Computed values

crystal & space group & method & remark & result & expt. \\
\hline
cubic NaF(100) covered by orthorhombic SrSn(001), fit 2 & - & r2SCAN+rVV10 & this method failed a lab check: work of separation & separation work 0.379 J/m² & - \\
film of fcc Cu(110) on tetragonal HfO2(100), fit 2 & - & r2SCAN+rVV10 with HSE06 band edges & this method failed a lab check: a barrier's change between two metals on one substrate & Schottky barrier height for electrons 2.08 eV; Schottky barrier height for holes 4.22 eV & - \\
cubic CaO(100) covered by cubic LaPb3(110), fit 2 & - & r2SCAN+rVV10 & this method failed a lab check: work of separation & separation work 0.747 J/m² & - \\
GaAs1−xSbx (x = 0.6875)/AlSb heterojunction, (001) orientation, at the in-plane lattice constant of GaAs0.3125Sb0.6875 & - & HSE06 + SOC & - & CBM of the second layer relative to the first layer 0.429 eV; VBM of the first layer relative to the second layer 0.185 eV; calculated band gap of the first layer 0.605 eV; calculated band gap of the second layer 1.22 eV & - \\
cubic In2O3(110) covered by cubic TmAu(110) & - & r2SCAN+rVV10 & this method failed a lab check: work of separation & separation work 3.22 J/m² & - \\
hexagonal CaAgAs(10-10) covered by cubic SrSe(100) & - & r2SCAN+rVV10 & - & separation work 0.805 J/m²; shortest interfacial contact distance 2.92 Å; interface dipole -1.49 eV & - \\
double perovskite Ca3WO6(001) covered by trigonal La2O2S(01-11) & - & r2SCAN+rVV10 & - & separation work 1.23 J/m²; shortest interfacial contact distance 2.26 Å; interface dipole 0.730 eV & - \\
a-Al0.6Zr0.4O1.03N0.44–4H-SiC interface & - & r2SCAN with hybrid band edges & a learned potential made the glass; this method failed a lab check: barrier for electrons & CBM of the insulator relative to the semiconductor 0.378 eV & - \\
columbite-type SnO2 & - & DFT-HSE06 & - & calculated lowest direct bandgap 3.13 eV & SnO2 (Pbcn): band gap = 3.74 eV (film, optical transmission) \\
cubic CsBr(110) covered by cubic RbBr(110) & - & r2SCAN+rVV10 & - & separation work 0.243 J/m²; shortest interfacial contact distance 3.52 Å; interface dipole -0.238 eV & - \\
I41/a CaZnF4(001) on I41/a SrZnF4(001) & - & r2SCAN+rVV10 & - & separation work 1.38 J/m²; shortest interfacial contact distance 2.35 Å; interface dipole 0.223 eV & - \\
HfTa on amorphous HfO2 & - & r2SCAN with HSE06 band edges & a learned potential made the glass; doubtful & Schottky barrier height for holes 4.27 eV & - \\
hexagonal GaN(10-10) covered by tetragonal WSi2(001) & - & r2SCAN+rVV10 & this method failed a lab check: work of separation & separation work 2.92 J/m² & - \\
rhombohedral InGaZnO4(11-20) covered by rock-salt KH(100) & - & r2SCAN+rVV10 with HSE06 band edges & - & VBM of the film relative to the substrate 0.271 eV; CBM of the film relative to the substrate 1.79 eV & - \\
rhombohedral LaCuO2(01-12) covered by NaCl-type LiH(100) & - & r2SCAN+rVV10 with HSE06 band edges & - & VBM of the film relative to the substrate 0.389 eV; CBM of the film relative to the substrate 0.535 eV & - \\
NiSi/ZnS(110) Schottky contact & - & r2SCAN with HSE06 band edges & this method failed a lab check: a barrier's change between two contacts on one III–V crystal; this method failed a lab check: a barrier's change between two nitrides or other such compounds on Si or Ge & Schottky barrier height for electrons 1.55 eV; Schottky barrier height for holes 1.81 eV & - \\
half-Heusler TmNiSb(100) covered by cubic NaF(100) & - & r2SCAN+rVV10 & - & separation work 0.497 J/m²; shortest interfacial contact distance 2.37 Å; interface dipole -2.49 eV & - \\
cubic ZnSe(100) covered by cubic YP(100) & - & r2SCAN+rVV10 & - & shortest interfacial contact distance 2.40 Å; interface dipole -0.878 eV & - \\
cubic Cd7SnTe8 & No. 216 & DFT-HSE06 & - & calculated bandgap 0.2 eV & - \\
film of orthorhombic SrNbO3(100) on cubic GaAs(110) & - & r2SCAN+rVV10 with HSE06 band edges & this method failed a lab check: a barrier's change between two metals on one substrate & Schottky barrier height for electrons 0.152 eV; Schottky barrier height for holes 1.15 eV & - \\
delta-TaN & Fm-3m & DFT-r2SCAN & - & volume 11 Å³/atom & TaN (P6/mmm): volume = 11.28 Å³/atom (diffraction) \\
Al(001)/MgAl2O4(001) & - & r2SCAN+rVV10 & this method failed a lab check: a work of adhesion's change between two substrates & ideal work of separation (W_sep) 0.590 J/m²; work of adhesion Wad (at most 2γ_metal) 0.589 J/m²; contact angle (CA) 121 deg & - \\
cubic C(110) covered by trigonal MgCl2(0001) & - & r2SCAN+rVV10 & - & separation work 0.250 J/m²; shortest interfacial contact distance 3.34 Å; interface dipole -0.0520 eV & - \\
SnSe(100) [Pnma] covered by β-YSF(0001) & - & r2SCAN+rVV10 with HSE06 band edges & - & VBM of the film relative to the substrate -1.28 eV; CBM of the film relative to the substrate 1.27 eV & - \\
P-62m Yb3Si5(10-10) on P-31m InSiTe3(0001) & - & r2SCAN+rVV10 with HSE06 band edges & this method failed a lab check: a barrier's change between two metals on one substrate & Schottky barrier height for electrons 0.125 eV; Schottky barrier height for holes 0.748 eV & - \\
rhombohedral V3Cr & No. 166 & DFT-r2SCAN & - & formation enthalpy 0.0 eV per atom & - \\
tetragonal Ca2MgMn2As2O2 & No. 139 & DFT-r2SCAN & - & calculated lowest direct bandgap 1.06 eV & - \\
tetragonal SnO2(100) covered by tetragonal Y2BiO2(001) & - & r2SCAN+rVV10 & this method failed a lab check: work of separation & separation work 3.09 J/m² & - \\
cubic MnFeCoPt (1 1 0) & No. 216 & DFT-r2SCAN & - & E_vac − EF 4.8 eV & - \\
MgxZn1−xO (x = 0.125)/CdxZn1−xO (x = 0.1875) heterojunction, (10−10) orientation, at the in-plane lattice constant of Mg0.1875Zn0.8125O & - & HSE06 + SOC & - & CBM of the second layer relative to the first layer -0.582 eV; calculated band gap of the first layer 2.74 eV; calculated band gap of the second layer 1.95 eV & - \\
R3m InGaZnO4(11-20) on F-43m AlP(110) & - & r2SCAN+rVV10 & - & separation work 1.39 J/m²; shortest interfacial contact distance 1.70 Å; interface dipole -0.691 eV & - \\
tetragonal ordered ZnTe0.125Se0.25S0.625 & No. 82 & DFT-r2SCAN & - & energy above the convex hull of competing phases 25 meV atom⁻¹ & - \\